Formula & Space group & Case & Functional & V/N [Å^3/atom] & lab value \\
\hline
ZnMn$_{3}$ & R$\bar{3}$m & - & PET-OMat-S (machine-learned potential) & 11.7 & - \\
GaMn$_{6}$ZrGe$_{5}$ & P$\bar{6}$m2 & - & PBEsol & 13.6 & - \\
InSH & Pm & ε_[001] = +2%, uniaxial & HSE06+D3 & 22.9 & - \\
Ni$_{5}$Co$_{5}$Fe$_{2}$ & C2/m & +1% (010) biaxial strain & PBEsol & 10.6 & - \\
CrMn2I6 & C2/m & -0.5% biaxial strain in the (001) plane & rev-vdW-DF2 & 32.5 & - \\
Ta2WMoN4 & P3m1 & at 2 GPa & PBEsol & 10.2 & - \\
CS$_{14}$ & R$\bar{3}$m & pressure: 4 GPa & HSE06+D3 & 21.4 & CS14 (R-3m) at ambient pressure: volume 25.30 Å³/atom (diffraction) \\
Au2InBi & P4/mmm & -2.25% uniaxial strain along [100] & LAK & 27.4 & - \\
Zn$_{2}$Co$_{3}$B$_{2}$ & Cmmm & treated as non-magnetic & HISS & 9.4 & - \\
beta-HgS & F$\bar{4}$3m & +0.75% (001) biaxial strain & r²SCAN & 26.2 & unstrained HgS (F-43m): volume 25.05 Å³/atom (diffraction) \\
Sn$_{2}$C$_{7}$Si & Cm & - & r²SCAN & 10.3 & - \\
Al$_{2}$Ti$_{6}$O & P$\bar{3}$m1 & pressure: 3 GPa & r²SCAN & 14.7 & - \\
SnNiMn & Cmcm & - & HSE06 & 15.8 & - \\
Sn2Ge3Se2Te3 & R-3m & - & PET-OMat-S (machine-learned potential) & 27.4 & - \\
B1 YS & - & - & HSE06 & 20.8 & volume 20.65 Å³/atom (diffraction) \\
Ba3RhC3N3 & P63/m & +1.6% uniaxial strain along [11-20] & r²SCAN & 21.7 & - \\
Fe$_{3}$CrLi$_{4}$O$_{8}$ & P2/m & -1.6% (001) biaxial strain & r²SCAN & 8.8 & - \\
CoAsS & Pmn2$_{1}$ & initialized as orthorhombic Pmn2_1 & r²SCAN & 14.7 & CoAsS (Pca21): volume 14.49 Å³/atom (diffraction) \\
SiC & I$\bar{4}$ & - & MS2 & 10.7 & SiC (27-layer polytype, R3m): volume 10.34 Å³/atom (diffraction) \\
CdLiBr$_{3}$ & C2/m & - & optB88-vdW & 29.7 & - \\
Zn$_{3}$NaTlO$_{4}$ & Cm & - & PBEsol & 13.8 & - \\
NbV2Si & Ama2 & - & HISS+SOC & 13.9 & - \\
AgFr$_{2}$Cl$_{6}$ & Fm$\bar{3}$m & - & PET-MAD-S 1.6 (machine-learned potential) & 30.1 & - \\
In3GeN & Pm-3m & at 12 GPa & MS-B86bl & 18.1 & - \\